Formula  Space group  Case  Theory  Remark  Result  measured
BiSbSTe2  R3m  -  PBE+D3(BJ)  -  lattice constant a 4.205 Å; lattice constant c 28.78 Å; density 6.985 g/cm³; mean distance to the nearest neighbour 2.940 Å; mean spacing of the layers 9.592 Å  -
ordered AlP0.25As0.75  Pmm2  Pb_Al (next to 4 As), substitution level 1/16  PBE+D3(BJ)  doubtful: it includes the strain energy of another functional's geometry  substitution energy 2.20 eV  -
(110)-oriented Ag2Sr surface  Imma  thickness t = 6.0 Å  GGA-PBEsol  -  work function 3.28 eV  -
MnPtS4  P2/m  -  rev-vdW-DF2  -  net magnetic moment 0.47 μB/atom  -
Zn2MgO3  P21  -  GGA-PBE  -  calculated widest gap near the Fermi level 1.354 eV; calculated gap between filled and empty levels 1.354 eV  Zn2MgO3 (alloy, P63mc): band gap = 3.99 eV (film, optical transmission)
SnCuAuAg  P3m1  -  r²SCAN  -  calculated band gap 0.00 eV  -
ReSTe  I-4m2  neutral V_Re, vs. pure elements, 24 atoms/cell  PET-OMat-S (machine-learned potential)  -  formation energy 2.48 eV  -
Si2CGe  P63mc  neutral Ge_Si (4-fold site), 32-site supercell  WC  -  density of states within about 0.4 eV of the Fermi level 0.201 states/eV per atom  -
bct Sn  I4/mmm  As_Sn, substitution level 1/32  GGA-PBE  doubtful: it includes the strain energy of another functional's geometry  substitution energy -0.12 eV  -
TaMoS4  Pmmn  Se substituting for S (next to 1 Mo and 2 Ta), 1 in 16  optB88-vdW  -  density of states within about 0.4 eV of the Fermi level 0.417 states/eV per atom  -
(110)-oriented rock-salt YN surface  Fm-3m  thickness t = 5.1 Å  DFT-LDA  -  work function 3.18 eV  -
TaW2  -  (10-10) film, about 8 Å thick ({211} on the underlying cubic axes), with Nb for the outermost W  GGA-PBE  -  mean distance to the nearest neighbour 2.692 Å; height between the outermost atoms 6.401 Å; distance from a replaced site to the nearest atom of the rest of the film 2.643 Å  -